Simulation summary

Formula, Symmetry, Theory, Compression modulus [GPa], lab value
tetragonal LiMgTa2N4, "I-4m2, no. 119", r2SCAN meta-GGA, 234, -
orthorhombic Sm2CuAs3O, "Pnma, no. 62", r2SCAN meta-GGA, 91, -
tetragonal K3NaSn3Se8, "P4/nbm, no. 125", r2SCAN meta-GGA, 17, -
monoclinic Li2ZnSnSe4, "Pc, no. 7", r2SCAN meta-GGA, 35, -
orthorhombic perovskite YCoO3, -, r2SCAN+rVV10, 226, -
orthorhombic CaMnSnO4, "Imma, no. 74", r2SCAN+U, 129, -
orthorhombic ordered MgGe0.5Si0.5N2, "Pmn2_1, no. 31", r2SCAN+rVV10, 176, -
cubic Hf2ReCu, "Fm-3m, no. 225", r2SCAN meta-GGA, 178, -
rhombohedral Co4Ir3, "R-3m, no. 166", r2SCAN meta-GGA, 258, -
Sc5S7, P-1, r2SCAN meta-GGA, 70, -
rhombohedral ordered Sc2.5In0.5N2, "R-3m, no. 166", r2SCAN meta-GGA, 152, -
tetragonal DyAu2Si2, "I4/mmm, no. 139", r2SCAN meta-GGA, 129, -
hexagonal Hf5Ir3, "P6_122, no. 178", r2SCAN meta-GGA, 174, -
rhombohedral Sb2Se3, -, r2SCAN+D4, 33, "Sb2Se3 (Pnma): bulk modulus = 32.7 GPa (powder, pressure-volume equation of state)"
monoclinic Zn(C2H7ON4)(PO4), "P2_1/c, no. 14", r2SCAN+rVV10, 38, -
tetragonal MgZnSnO4, "P4_322, no. 95", r2SCAN meta-GGA, 156, -
Hf3InC2 MAX phase, -, r2SCAN meta-GGA, 160, -
trigonal HgBiSb, "P3m1, no. 156", r2SCAN meta-GGA, 20, -
La3GaBr3, Pm-3m, r2SCAN+rVV10, 49, -
BaMg2Si2O7, Cmcm, r2SCAN meta-GGA, 90, -
orthorhombic Ho2Ni2Pb, "Cmmm, no. 65", r2SCAN meta-GGA, 85, -
half-Heusler HfNiSn, -, r2SCAN meta-GGA, 138, -
Dy3Ir3Ga8, Immm, r2SCAN meta-GGA, 112, -
Nb2C, Pnma, r2SCAN meta-GGA, 238, -
Ca2Ge, Pnma, r2SCAN+rVV10, 39, -
NaCl-type GdO, -, r2SCAN meta-GGA, 152, -
orthorhombic La2IrGa, "Amm2, no. 38", r2SCAN+rVV10, 72, -
orthorhombic Sc3Te2S, "Immm, no. 71", r2SCAN meta-GGA, 71, -
rhombohedral Ti15TaS32, "R-3m, no. 166", r2SCAN meta-GGA, 54, -
tetragonal Mg4In2N, "I4_1/amd, no. 141", r2SCAN meta-GGA, 66, -
SrAg5, P6/mmm, r2SCAN+rVV10, 76, -
orthorhombic BaGeN2, "Cmce, no. 64", r2SCAN meta-GGA, 96, -